We ran r2SCAN on tetragonal Ti2Rh2In (space group P4/mbm) and found that its density is 8.474 g/cc, its mean nearest-neighbour distance is 2.664 angstrom, its a-axis length is 7.378 angstrom, its lattice parameter c is 2.998 angstrom and its average nearest-neighbor distance at the 11-coordinate Rh site is 2.760 angstrom. When monoclinic Ti2InTe4 (space group P2/m) is calculated with r2SCAN, the calculated band gap is 0.00 eV. When orthorhombic MoIrCo5Al (space group Amm2) (-1.5% biaxial strain in the (100) plane, other dimensions held) is calculated with r2SCAN, the mean nearest-neighbour distance is 2.443 angstrom, the d_min(Mo–first shell) is 2.423 angstrom and the maximum distance from Mo to its first-shell neighbors is 2.626 angstrom. We ran PBEsol+DMFT on tetragonal Sr2CuMnO3Se (space group P4/nmm) and found that its long-time d-shell moment in the paramagnet (maximum over sites) is 3.848 μB and its maximum equal-time d-shell moment is 3.932 μB. We ran r2SCAN+rVV10 on WRu8 (space group I4/mmm) and found that its formation energy from the elements is 0.10 eV per atom. When monoclinic CaPb2Te3 (space group C2/m) is calculated with HSE06, the energy relative to the Immm ordering is 4.140 meV/atom. We ran EV93 on ZrSn2S6 (space group P-31c) and found that its average electron effective mass is 0.58 m_e. We ran PBEsol on tetragonal Ag8Co (space group I4/mmm) (remark: not the ground state) and found that its net spin moment is 0.19 μ_B/atom. When Hf3Fe4Al (space group R-3m) is calculated with vdW-DF2, the V/N is 15.3 Å³ per atom. When VFeCoAu (space group Pmmm) is calculated with r2SCAN (remark: doubtful), the lowest zone-center optical phonon frequency (negative if imaginary) is 107.1 cm⁻¹. We ran HSE06 on Sr2FeO4 (space group I4/mmm) (spins parallel) and found that its net spin moment is 0.57 μ_B/atom. We ran r2SCAN+D4 on monoclinic C18H10Cl2O2S2 (space group P2_1/c) and found that its V/N is 11.1 Å³ per atom. Experimentally, it has a volume of 11.04 Å³/atom (130 K, diffraction). When LuGaB2O6 (space group R-3) is calculated with r2SCAN, the Debye temperature from elastic constants is 583.9 K. When orthorhombic silver selenide (Ag2Se) (space group Cmcm) is calculated with PBEsol, the calculated band gap is 0.41 eV. Experiment gives Ag2Se (P212121) a band gap of 0.15 eV. We ran r2SCAN on rhombohedral Zn5Se4Te (space group R3m) and found that its direction-averaged hole mass mh (harmonic mean) is 0.313 m_e. When orthorhombic tantalum pentoxide (Ta2O5) (space group Pnma) is calculated with HSE06, the calculated band gap is 4.16 eV. When Ta2O5 (Amm2) is measured, the band gap is 4.0 eV (powder, diffuse reflectance).